How well do first-principles methods describe Co2B (I4/mcm)?

Lattice constant a
- calculated, r2SCAN+D4: 4.907 Å
- calculated, DFT-LDA: 4.87 Å
- calculated, revPBE: 4.976 Å
- calculated, HSE: 5.135 Å
- calculated, BEEF-vdW: 4.978 Å
- calculated, r2SCAN-L: 4.939 Å
- calculated, GGA-PBEsol: 4.902 Å
- calculated, r²SCAN: 4.92 Å
- calculated, PBE0: 4.908 Å
- calculated, GGA-PBE: 4.949 Å
- calculated, r2SCAN+rVV10: 4.911 Å
- calculated, rVV10: 4.968 Å
- calculated, r2SCAN0: 5.164 Å
- calculated, PBE+D3: 4.912 Å
- lab: 5.016 Å (CuAl2 type, X-ray powder diffraction)

Band gap
- calculated, MS-PBEl: 0.00 eV
- calculated, vdW-DF: 0.00 eV
- calculated, optB88-vdW: 0.00 eV
- calculated, r²SCAN: 0.00 eV
- calculated, revPBE: 0.00 eV
- calculated, GGA-PBE: 0.00 eV
- calculated, DFT-LDA: 0.00 eV
- calculated, AM05+SOC: 0.00 eV
- calculated, SCAN: 0.00 eV
- calculated, MS2: 0.00 eV
- calculated, HSE: 0.00 eV
- calculated, OFR2: 0.00 eV
- calculated, GGA-PBEsol: 0.00 eV
- calculated, revTPSS: 0.00 eV
- lab: 0 eV (a metal, no gap)

Lattice thermal conductivity at 300 K
- calculated, r²SCAN: 16 W/(m K)
- lab: 14 W/(m K) (thermal conductivity)

Lattice constant c
- calculated, revTPSS: 4.216 Å
- calculated, GGA-PBE: 4.263 Å
- calculated, revPBE: 4.298 Å
- calculated, vdW-DF-cx: 4.205 Å
- calculated, HSE: 4.145 Å
- calculated, RPBE: 4.31 Å
- calculated, HSEsol: 4.269 Å
- calculated, r²SCAN: 4.26 Å
- calculated, AM05: 4.169 Å
- calculated, PBE+D3: 4.201 Å
- calculated, rVV10: 4.272 Å
- calculated, PBE0: 4.31 Å
- calculated, GGA-PBEsol: 4.185 Å
- calculated, DFT-LDA: 4.123 Å
- lab: 4.215 Å
- lab: 4.221 Å (C16 type)

Density
- calculated, GGA-PBE: 8.19 g/cm³
- calculated, DFT-LDA: 8.765 g/cm³
- calculated, r²SCAN: 8.289 g/cm³
- calculated, GGA-PBEsol: 8.503 g/cm³
- calculated, r2SCAN+rVV10: 8.34 g/cm³
- lab: 8100 kg/m³, or 8.1 g/cm³
- lab: 8.05 g/cm³ (tetragonal)

Resistivity at 300 K
- calculated, phonons alone in PBEsol, with the spins held in order, at 300 K: 15.22 μΩ cm
- calculated, GGA-PBEsol: 15 μΩ cm
- lab: 33 μΩ cm (298 K)